Computed values

Task: estimate the r2SCAN result for Be₅CN₂ (P6₃mc).
Answer: bulk modulus B0 207 GPa

Q: What does r2SCANh give for sodium ferrate(VI) (Na₂FeO₄) (Cmcm)?
A: The largest local moment is 1.35 μB, the saturation magnetization is 0.00 T and the FM stabilisation energy against the most favourable competing order is -4 meV per magnetic atom.

Task: estimate the r2SCAN result for Ta5Ga3C (P63/mcm).
Answer: volume per atom 15.1 Å³ per atom

Task: estimate the r2SCAN+U result for manganese(IV) oxide (MnO₂) (P-3).
Answer: theoretical density 4.93 g/cm^3
In experiments on MnO2 (pyrolusite (β), P42/mnm), the density is 5.118 g/cm³ (298 K).

Task: estimate the r2SCAN result for Cs₂NiO₂ (R-3m) (remark: the magnetic order is undecided).
Answer: net magnetic moment μ 0.40 Bohr magnetons per atom

Task: estimate the PBE result for caustic soda (NaOH) (Pnma).
Answer: volume per atom 12.7 Å³ per atom
Experiment gives NaOH (P21/m) a volume of 10.98 Å³/atom (diffraction).

Task: estimate the HSE06 result for Cu₂PdCl₆ (P-31m).
Answer: calculated energy gap 0.00 eV

Q: What does HSE06 give for potassium hexafluorotantalate(V) (KTaF₆) (Fm-3m)?
A: The volume per atom is 24.0 Å³ per atom.